PET-OMat-S (machine-learned potential) gives titanium aluminide [P-6m2, #187] ((0001) biaxial strain, ε∥ = +3%, ε⊥ = 0) (remark: without LO-TO splitting) a highest-frequency Γ mode without LO–TO splitting of 325 cm⁻¹.

PET-MAD-S 1.6 (machine-learned potential) predicts that fluorite cadmium(II) fluoride [Fm-3m, #225] (remark: without LO-TO splitting) has a highest-frequency Γ mode without LO–TO splitting of 310 cm⁻¹. Experiment gives it a highest zone-centre phonon of 315 cm⁻¹ (300 K, Raman scattering).

DFT-PBEsol gives SnSe2 [P42/mnm] (remark: without LO-TO splitting) a highest-frequency Γ mode without LO–TO splitting of 203 cm⁻¹.

PET-OMat-S (machine-learned potential) predicts that Sn2C3Si3 [R3m, #160] (remark: without LO-TO splitting) has a highest-frequency Γ mode without LO–TO splitting of 812 cm⁻¹.

PET-MAD-S 1.6 (machine-learned potential) gives ZrWSe4 [Pc, #7] (remark: without LO-TO splitting) a highest-frequency Γ mode without LO–TO splitting of 269 cm⁻¹.

PBE+D3 gives silver(I) iodide [Fm-3m, #225] (remark: without LO-TO splitting) a highest-frequency Γ mode without LO–TO splitting of 55 cm⁻¹. Experiment gives AgI (P63mc) a highest zone-centre phonon of 112 cm⁻¹ (nanostructure, Raman scattering).

MACE-MPA-0 (machine-learned potential) predicts that MgCuZn4O6 [P3m1, #156] (remark: without LO-TO splitting) has a highest-frequency Γ mode without LO–TO splitting of 533 cm⁻¹.

PET-OMAD-S (machine-learned potential) gives PtAu [P-6m2] (+0.75% biaxial strain in the (0001) plane) (remark: without LO-TO splitting) a highest-frequency Γ mode without LO–TO splitting of 168 cm⁻¹.

PET-OMAD-S+D3(BJ) (machine-learned potential) gives ordered Cd0.5Zn0.5Se [P3m1, #156] (remark: without LO-TO splitting) a highest-frequency Γ mode without LO–TO splitting of 220 cm⁻¹.

PET-MAD-S 1.6 (machine-learned potential) predicts that ZrTiN2 [P4/mmm] (remark: without LO-TO splitting) has a highest-frequency Γ mode without LO–TO splitting of 539 cm⁻¹.

DFT-PBE gives wurtzite indium(III) arsenide [P63mc, #186] (uniaxial strain ∥ [1-100]: +2%, transverse dimensions constant) (remark: without LO-TO splitting) a highest-frequency Γ mode without LO–TO splitting of 195 cm⁻¹. Measurements on InAs (P63mc) find a highest zone-centre phonon of 217.2 cm⁻¹ (nanostructure, 78 K, Raman scattering).

DFT (LDA) gives Cs2S [Fm-3m] (remark: without LO-TO splitting) a highest-frequency Γ mode without LO–TO splitting of 149 cm⁻¹.

DFT-PBE predicts that ScCu2PS2 [I4/mmm, #139] (remark: without LO-TO splitting) has a highest-frequency Γ mode without LO–TO splitting of 326 cm⁻¹.

SevenNet-0 (machine-learned potential) predicts that Ba2TiPbO6 [P4/mmm, #123] (remark: without LO-TO splitting) has a highest-frequency Γ mode without LO–TO splitting of 636 cm⁻¹.

MACE-MPA-0 (machine-learned potential) predicts that beta′-TiNi2Al (remark: without LO-TO splitting) has a highest-frequency Γ mode without LO–TO splitting of 289 cm⁻¹.

PET-OMat-S (machine-learned potential) gives TlScTe2 [R-3m, #166] (remark: without LO-TO splitting) a highest-frequency Γ mode without LO–TO splitting of 229 cm⁻¹.